crystal & symmetry & system & experimental value & functional & volume [Å³ per atom] \\
\hline
Zr$_2$Ti$_3$N$_5$ & No. 71 & - & - & PBE & 10.7 \\
AuAgSc$_2$ & No. 225 & - & - & MACE-MPA-0 (machine-learned potential) & 20.1 \\
L12 Pt$_3$Fe & No. 221 & - & volume = 14.42 Å³/atom (diffraction) & PW91 & 15.0 \\
AgNbO3 & Pm-3m & - & AgNbO3 (Pbcm): volume = 12.15 Å³/atom (292 K, diffraction) & r²SCAN & 12.4 \\
MnFe$_2$Ni$_3$ & No. 47 & -1.2% biaxial strain in the (100) plane & - & PBEsol & 10.5 \\
Pr$_3$RuNi & No. 176 & - & - & PBE & 26.2 \\
CsCl-type cesium iodide & - & - & volume = 47.62 Å³/atom (diffraction) & PBE & 50.7 \\
Cd5HgSe6 & P-3m1 & - & - & MACE-MPA-0 (machine-learned potential) & 23.9 \\
TiNbSi$_4$ & No. 38 & - & - & LDA & 14.0 \\
BiSbTe$_3$ & No. 160 & +1.5% uniaxial strain along [1-100] & - & PBE+D3(BJ) & 32.5 \\
KSnS$_2$ & No. 166 & +3% uniaxial strain along [0001] & unstrained KSnS2 (R-3m): volume = 24.89 Å³/atom (diffraction) & PBE & 27.0 \\
WC-type molybdenum mononitride & - & +0.8% biaxial strain in the (0001) plane & unstrained MoN (P63mc): volume = 10.01 Å³/atom (diffraction) & r²SCAN & 10.2 \\